Simulation summary

[r²SCAN+D3(BJ)] ZnBiBr (Cmcm), on the lattice of ZnBiI (remark: without LO-TO splitting): highest-frequency Γ mode without LO–TO splitting = 189 1/cm
[PET-OMat-S (machine-learned potential)] ScV₂B₆ (P6/mmm, hexagonal): bulk modulus = 244 GPa
[r2SCAN meta-GGA] δ′-NbN (P6₃/mmc, hexagonal): C13 = 163.1 GPa, C33 = 669.7 GPa, C44 = 210.7 GPa, ν_H = 0.236, v_L (polycrystal) = 8.627 km s⁻¹, transverse wave speed c_T in a polycrystalline solid = 5.072 km s⁻¹; vs lab value: NbN (hexagonal epsilon-NbN, P63/mmc): Poisson's ratio 0.272 (ceramic, 300 K, ultrasonic interferometry), longitudinal speed of sound 8.77 km/s (ceramic, 300 K, ultrasonic interferometry), transverse speed of sound 4.91 km/s (ceramic, 300 K, ultrasonic interferometry)
[HISS] Rh₂ZnAl (Fm3̄m, cubic), +2% uniaxial strain along [001]: electronic DOS in a window of about ±0.2 eV centered on the Fermi energy = 0.201 states/eV per atom, mean magnitude of the group velocity on the Fermi surface = 10.81 10⁵ m/s, ΔE vs. the undeformed cell = 3.902 meV atom⁻¹, applied uniaxial stress (σ > 0 for tension) = 4.875 GPa
[DFT (PBEsol)] BaAuZn2Ga (I4mm): C33 = 84.03 GPa, C44 = 24.81 GPa, polarization-averaged intraband plasma energy = 4.281 eV, ab-plane unscreened plasma frequency = 4.245 eV, ħω_p,c = 4.352 eV, orientation-averaged ρλ product = 16.94 10⁻¹⁶ Ω m²
[DFT (PBEsol)] BaMg2As2O8 (R-3), at 3 GPa: static relative permittivity = 9.7
[HSE06 hybrid DFT] OsTlOCl₄ (C2/m, monoclinic): computed electronic band gap = 0.00 eV
[r2SCAN meta-GGA] TlNbOBr₄ (C2, monoclinic), at 4 GPa: computed electronic band gap = 0.98 eV